Calculated properties

Within DFT-r2SCAN, WTeMo2O12 in Imm2 (remark: doubtful) is found to have a conduction-band effective mass of 0.56 m₀.

Within DFT (LDA), monoclinic ordered Mg0.5Cd0.5Cl2 in C2/m is found to have a conduction-band effective mass of 0.41 m₀.

Within DFT-PBEsol, rhombohedral Li2NbBiO6 in R-3 is found to have a conduction-band effective mass of 0.72 m₀.

Within rev-vdW-DF2, hexagonal CaMgCdS3 in P-62m is found to have a conduction-band effective mass of 0.26 m₀.

rhombohedral InAl2GaO6 in R3 was studied in DFT-PBEsol, where its conduction-band effective mass equals 0.29 m₀.

Within DFT-r2SCAN, monoclinic Al4SnGeSi2O14 in Cm is found to have a conduction-band effective mass of 0.47 m₀.

tetragonal KInTe2 in I4/mcm was studied in mBJ, where its conduction-band effective mass equals 0.35 m₀.

trigonal Sn2GeSeTe2 in P3m1 was studied in DFT (LDA), where its conduction-band effective mass equals 0.40 m₀.

triclinic LuScGeSiO7 in P1 was studied in DFT-r2SCAN, where its conduction-band effective mass equals 0.51 m₀.

monoclinic Al3GaPAs2Sb in Cm was studied in rev-vdW-DF2 (remark: doubtful), where its conduction-band effective mass equals 0.24 m₀.

Within DFT-PBE, tetragonal SrTiO3 is found to have a conduction-band effective mass of 0.62 m₀. Experimentally, it has an electron mass of 1.5 m_e (single crystal, quantum oscillations).

Within DFT (LDA), a two-dimensional crystal of α-ZrNBr (layer count 2) is found to have a conduction-band effective mass of 0.29 m₀.

Within DFT-PBE, rhombohedral Sc2InGaO6 in R3 is found to have a conduction-band effective mass of 0.38 m₀.

monoclinic CdMg2ZnTe4 in Pm was studied in DFT-PBEsol, where its conduction-band effective mass equals 0.13 m₀.

Within DFT (LDA), a sheet of 1T-HfS2 in P-3m1 (1 layer) is found to have a conduction-band effective mass of 0.40 m₀.

monoclinic Cd3Se2S in Cc was studied in DFT-PBEsol, where its conduction-band effective mass equals 0.07 m₀.

monoclinic TiSn3S7Se in Cm was studied in r2SCAN+D3(BJ), where its conduction-band effective mass equals 0.77 m₀.

Within mBJ, cubic CsKMg2F6 in Fm-3m is found to have a conduction-band effective mass of 0.55 m₀.

Within r2SCAN+D4, monoclinic InGa5Te6 in Cm is found to have a conduction-band effective mass of 0.22 m₀.

BaCdOSe in Pm was studied in DFT-PBE, where its conduction-band effective mass equals 0.26 m₀.

tetragonal Cs2Pb2Br5Cl in I4/mmm was studied in DFT-r2SCAN, where its conduction-band effective mass equals 0.23 m₀.

Within DFT-PBE, rhombohedral LuInAl2O6 in R3 is found to have a conduction-band effective mass of 0.37 m₀.

Within PBE+D3(BJ), a two-dimensional crystal of trigonal ordered In0.5Ga0.5S in P-3m1 (number of layers: 1) is found to have a conduction-band effective mass of 0.22 m₀.

tetragonal MgZn2S2Se in I-4m2 was studied in GLLB-SC, where its conduction-band effective mass equals 0.21 m₀.

Within DFT-r2SCAN, monoclinic Al5PAs3Sb in Cm (remark: doubtful) is found to have a conduction-band effective mass of 0.33 m₀.

monoclinic Al2In3P3Sb2 in Cm was studied in DFT-PBEsol, where its conduction-band effective mass equals 0.07 m₀.

A sheet of Bi2Te2S was studied in PBE+D3(BJ), where its conduction-band effective mass equals 0.11 m₀.

InGaAlN3 in Cm was studied in DFT-PBEsol, where its conduction-band effective mass equals 0.16 m₀.

Within DFT-PBE, monoclinic Cd2Zn6S6TeSe in Pm is found to have a conduction-band effective mass of 0.14 m₀.

A two-dimensional crystal of monoclinic BiSbSeTe2 in P2/m (number of layers: 1) was studied in optB88-vdW, where its conduction-band effective mass equals 0.10 m₀.

hexagonal MoSeTe in P63mc was studied in DFT (LDA), where its conduction-band effective mass equals 0.49 m₀.

triclinic SnGe3S6Se2 in P1 was studied in r2SCAN+D3(BJ), where its conduction-band effective mass equals 0.45 m₀.